First-principles data

r2SCAN gives Ga1 In1 S3 (Cm) a calculated band gap of 1.32 eV. In the lab, Ga1 In1 S3 (P61) shows a band gap of 2.73 eV (imaging spectroscopic ellipsometry). HSE06@PBE gives Cd1 Mg2 O4 Zn1(110) surface (P4mm) (11.1-Å-thick slab) a calculated band gap of 2.29 eV. PBEsol predicts that anatase hafnium dioxide (I4₁/amd) has a calculated band gap of 4.39 eV. In experiments on HfO2 (phase not stated), the band gap is 5.6 eV. GW (G0W0@PBE) predicts that yttrium orthoaluminate (R3̄c) has a calculated band gap of 7.06 eV. HSEsol predicts that Pb1 Sn1 Te2 (P4/mmm) has a calculated band gap of 0.34 eV. PBE+D3(BJ) predicts that a nanosheet of Bi1 S2 Se2 V1 (Pm) (1 ML) has a calculated band gap of 0.00 eV. GLLB-SC gives C4 Hf1 Sn3 (P4̄3m) a calculated band gap of 2.88 eV. r2SCAN predicts that RbO (Immm) has a calculated band gap of 2.26 eV. rSCAN predicts that the (110) surface of chalcopyrite BeSiN2 (I-42d) (8.6 Å film) has a calculated band gap of 3.15 eV. PBEsol predicts that Ba2 Cl1 P1(112̄0) surface (R3̄m) (6.8-Å-thick slab) has a calculated band gap of 0.52 eV. HSE06@PBE predicts that lutetium trifluoride(101̄0) surface (P3̄m1) (16.5-Å-thick slab) has a calculated band gap of 9.84 eV. r2SCAN predicts that Ir4 Ni1 Pd1 Pt2 Si8 (Cm) has a calculated band gap of 0.00 eV.